First-principles data

Stillinger-Weber (force field) run on Cd3ZnSe3Te (Pm, #6), ε_biax = -2.4% in the (010) plane, all other strains zero (remark: without LO-TO splitting) finished: maximum zone-center phonon frequency (no LO-TO splitting) = 315 cm-1
DFT-LDA run on GaAl2N3 (I-4m2, #119), ε_[001] = -1.5%, uniaxial finished: calculated minimum vertical band gap = 3.398 eV; vs measured: GaAl2N3 (alloy, P63mc): band gap 4.87 eV (film, optical transmittance and reflectance)
r2SCAN meta-GGA run on Rb2LaYTe4 (P2/m, #10) (remark: doubtful) finished: electron effective mass m* = 0.55 m_0
evGW0@PBEsol run on Cs2CaCd2Te4 (C2/m, #12) finished: calculated bandgap = 2.5 eV
TPSS run on ZrTiSnSe6 (P3m1, #156), ε_[0001] = +1%, uniaxial (remark: doubtful: the gap is so narrow that the bands may be crossed or inverted) finished: calculated minimum vertical band gap = 0.273 eV
AM05 run on YZn2Ga2 (I4/mmm), at 4.5 GPa finished: cell volume per atom = 17 Å3/atom
GFN1-xTB (tight binding) run on iridium (Ir) (R-3m, #166) finished: lowest zone-center optical phonon frequency (negative if imaginary) = 54.89 cm-1
DFT (PBEsol) run on Y2LuCd3 (P-3m1, #164) finished: electronic DOS in a window of about ±0.4 eV centered on the Fermi energy = 0.887 states/eV per atom, alloy formation enthalpy from the Pm-3m parent compounds YCd and LuCd = -1.115 meV/atom